When Pd5Zn3 (Cmmm) (-3% biaxial strain in the (010) plane) is calculated with DFT (PBEsol), the N(E) within ~0.2 eV of E_F is 0.351 states/eV per atom, the strain energy per atom is 20.62 meV/atom and the average in-plane stress (tensile positive) is -8.333 GPa.
We ran MACE-MPA-0 (machine-learned potential) on the Mn-Pd compound Mn3Pd (P-4m2) (remark: doubtful) and found that its ΔE_f is 0.0 eV atom⁻¹.
We ran DFT (PBEsol) on γ-Ti3O5 (C2/c) (-2.4% uniaxial strain along [100]) and found that its N(E) within ~0.4 eV of E_F is 0.673 states/eV per atom, its strain energy per atom is 3.044 meV/atom and its stress along the uniaxial loading direction (positive for tension) is -3.806 GPa.
When ordered Cd0.75Zn0.25S0.5Te0.5 (Pmm2) is calculated with Stillinger-Weber (force field), the atomic volume is 28 Å³ per atom.
When Cu2HgTiS2Se2 (Fmm2) is calculated with DFT (r2SCAN) (remark: doubtful), the hole effective mass (harmonic mean over directions) is 0.561 m0.
We ran DFT (PBEsol) on the Fe-Pt-Pd-Ni compound Fe3Pt2PdNi6 (Pmm2) (at 5 gigapascals) and found that its longest center-to-vertex distance in the Pt coordination polyhedron is 2.653 angstrom and its ΔV/V_0 is -2.082 %.
When Zr4HfCrN6 (C2/m) is calculated with hybrid DFT (HSE06), the N(E) within ~0.4 eV of E_F is 0.222 states/eV per atom, the spin polarization near E_F is -19.63 % and the largest atomic spin magnetic moment is 2.056 μB.
When Li3VSSe3 (R3m) is calculated with r2SCAN0, the atomic volume is 28 Å³ per atom.
When C4H11NO2 (P21/c) (at 4.5 gigapascals) is calculated with CHGNet 0.3.0+D3(BJ) (machine-learned potential), the atomic volume is 6 Å³ per atom. When C4H11NO2 (P21/c) at ambient pressure is measured, the volume is 7.95 Å³/atom (200 K, diffraction).
We ran SOGGA11-X on Ca6HfS8 (Fm-3m) (+1.5% uniaxial strain along [111]) and found that its computed lowest direct bandgap is 5.097 eV.
When TlIH6 (R-3m) is calculated with DFT-LDA (remark: doubtful: it includes the strain energy of another functional's geometry), the ΔE_f is 0.4 eV atom⁻¹.
When C8H4N2 (P21/c) (at 1 gigapascals) is calculated with r2SCAN+D3(BJ), the atomic volume is 10 Å³ per atom. When C8H4N2 (P21/c) at ambient pressure is measured, the volume is 11.77 Å³/atom (293 K, diffraction).